Simulation summary

MgCO3 (P321) by evGW0@r2SCAN => theoretical E_gap 8.9 eV
w-boron nitride (P6_3mc, no. 186), +1% biaxial strain in the (11-20) plane by non-SCC DFTB (tight binding) => theoretical E_gap 8.5 eV [experiment: unstrained BN (hexagonal, P63/mmc): band gap = 5.97 eV (bulk)]
GaGeAs (R-3m, no. 166) by optPBE-vdW => theoretical E_gap 0.0 eV
ordered Mg0.4Zn0.4Cd0.2O (Cm, no. 8) by DFT-HSE06 => theoretical E_gap 2.6 eV
LiInSSe (I212121), +3% uniaxial strain along [100], other dimensions held by DFT-HSE06 => theoretical E_gap 2.8 eV
ordered Cs0.5K0.5NaTe (P4mm, no. 99), -1.2% biaxial strain in the (110) plane by DD-RSH-CAM => theoretical E_gap 3.5 eV
stannite Cu2HgSiTe4 (I-42m, no. 121), +1.6% uniaxial strain along [100] by PBE0+SOC => theoretical E_gap 1.2 eV
NaCaLaBr6 (P3) by SCAN0 => theoretical E_gap 6.1 eV
Lu2Si2O7 (C2/m) by SCAN+rVV10 => theoretical E_gap 5.1 eV [experiment: optical gap = 7.15 eV (10 K, exciton peak in synchrotron VUV luminescence excitation)]
ordered TiPtGe0.5Si0.5 (R3m, no. 160), -2.25% uniaxial strain along [0001] by evGW@r2SCAN => theoretical E_gap 1.4 eV
Sr2TiPbO6 (Fm-3m, no. 225) by HISS => theoretical E_gap 4.2 eV
ordered Cd0.5Zn0.5S0.25Se0.75 (Amm2, no. 38) by DFT-HSE06 => theoretical E_gap 1.9 eV
CaPb2SnTe4 (P2/m, no. 10) by DD-RSH-CAM => theoretical E_gap 0.7 eV
MgCdZnS3 (P1, no. 1) by TASK => theoretical E_gap 3.9 eV
ZnAu2Al (Cm, no. 8) by vdW-DF3-opt1 => theoretical E_gap 0.0 eV
BaIr2Cu (Cm, no. 8) by DFT-HSE06 => theoretical E_gap 0.0 eV
Ti2SnS5Se (P3m1, no. 156) by HSE06+D3(BJ) => theoretical E_gap 0.4 eV
CaAg2GaS4 (I-42m, no. 121) by vdW-DF3-opt2 => theoretical E_gap 0.0 eV
HfTiVN3 (P3m1), -1.6% biaxial strain in the (0001) plane by DFT-HSE06 => theoretical E_gap 0.0 eV
Ba2ZrTaO6 (Fm-3m) by DFT-HSE06 => theoretical E_gap 0.0 eV
ordered CdS0.75Se0.25 (I4/mmm, no. 139), +1% uniaxial strain along [100] by r2SCAN-L => theoretical E_gap 0.4 eV
ordered Zn0.75Cd0.25S0.25Te0.75 (Cm, no. 8) by DFT-r2SCAN => theoretical E_gap 1.5 eV
ordered Sn0.5Ge0.5Se2 (C2, no. 5), -2% uniaxial strain along [100] by r2SCANh => theoretical E_gap 2.4 eV
ordered CdBeS1.5Se0.5 (Amm2, no. 38), at 5 GPa by DFT-r2SCAN => theoretical E_gap 2.2 eV
ordered W1.5Mo0.5Ru (Cmmm, no. 65) by HISS => theoretical E_gap 0.0 eV
RhPTe (P213) by DFT-HSE06 => theoretical E_gap 1.3 eV
NiPd2Zn (Fm-3m, no. 225) by WC => theoretical E_gap 0.0 eV
TiP2O6F2 (P-3m1, no. 164) by optB88-vdW => theoretical E_gap 2.4 eV
chromium(II) sulfide (CrS) (P6_3/mmc, no. 194) by LDA (VWN) (remark: not the ground state) => theoretical E_gap 0.0 eV
In2Ga3As4P (I-4m2) by B3PW91 => theoretical E_gap 1.2 eV
HfPtS2Se2 (C2/m, no. 12) by rVV10 (remark: doubtful: the gap is so narrow that the bands may be crossed or inverted) => theoretical E_gap 0.1 eV
SiBiSe3 (P-31m) by HSE06+D3(BJ) => theoretical E_gap 0.9 eV